Compound	Space group	Case	Functional	Remark	Result	observed
Cd4ZnS4Se	R3m	-	DFT-HSE06	-	theoretical lowest direct band-gap energy E_dir 2.130 eV	-
hexagonal ScTiN	P-6m2	at 10 GPa	PET-OMat-S (machine-learned potential)	-	V/N 13.1 Å³ per atom	-
tetragonal Pb2ZrSnO6	P4/mmm	-	DFT-r2SCAN	-	E_form -2.16 eV per atom	-
SrScAgTe3	Cmcm	-	DFT-PBEsol	-	lattice constant a 4.273 angstrom; b 14.28 angstrom; c-axis length 10.94 angstrom; density 6.202 g/cc; average nearest-neighbor distance 2.863 angstrom	-
tetragonal ordered Ba0.75Sr0.25Mg	P4/mmm	ε_[001] = +3%, uniaxial	DFT-PBEsol	-	V/N 38.2 Å³ per atom	-
Ti2Ag3	Cmcm	-	PET-OMat-S (machine-learned potential)	-	G_H 35.76 GPa; Young's modulus (Voigt–Reuss–Hill average) 96.42 GPa; energy per atom referenced to the I4/mmm structure -36.00 meV atom⁻¹; VRH Poisson's ratio 0.348; longitudinal sound velocity v_l (polycrystalline) 4.362 km/s; polycrystalline transverse sound velocity 2.105 km/s	-
orthorhombic Rb2Pt3S4	Fmmm	-2% (001) biaxial strain	DFT-PBEsol	-	lattice constant a 6.254 angstrom; b 10.63 angstrom; c-axis length 13.12 angstrom; density 6.737 g/cc; average nearest-neighbor distance 2.606 angstrom; shortest Rb–neighbor distance in the first coordination shell 3.551 angstrom	Rb2Pt3S4 (Fmmm): a = 6.39, b = 10.84, c = 13.3 Å (diffraction, on the paper's own axes)
orthorhombic Zr2Ru3PtSi2Ge	Amm2	-	PET-OMat-S (machine-learned potential)	-	V/N 15.6 Å³ per atom	-
tetragonal CaAu4Ag2	I4/mmm	-	PET-OMAD-S (machine-learned potential)	-	V/N 18.9 Å³ per atom	-
CsHgN3O6	R3	-1.5% biaxial strain in the (0001) plane	DFT-PBEsol	-	V/N 15.3 Å³ per atom	-
hexagonal vanadium(IV) telluride	P6_3mc	+1.5% (0001) biaxial strain	r2SCAN+rVV10	-	theoretical E_gap 0.00 eV	-
Zr7In	Cmmm	at 3 GPa	GAM	-	V/N 22.7 Å³ per atom	-
tetragonal Rh6CuNiAl4	I4/mmm	-	BEEF-vdW	-	D(E) averaged from about 0.4 eV below to about 0.4 eV above E_F 0.636 states/eV per atom; DOS spin polarization near E_F -24.55 %; largest single-site spin moment (m_max) 0.853 μ_B	-
Ti2MoTe6	C2/m	-	r2SCAN+rVV10	-	E_form -0.58 eV per atom	-
rhombohedral indium gallium zinc oxide	R3m	-	DFT-r2SCAN	-	theoretical lowest direct band-gap energy E_dir 1.727 eV	InGaZnO4 (R-3m): band gap 3.27 eV (powder, optical gap)
tetragonal ordered Mg0.5Hg0.5GeP2	I-4	ε_[001] = -1.2%, uniaxial	PBEsol+D3	doubtful	electron band mass 0.13 m0	-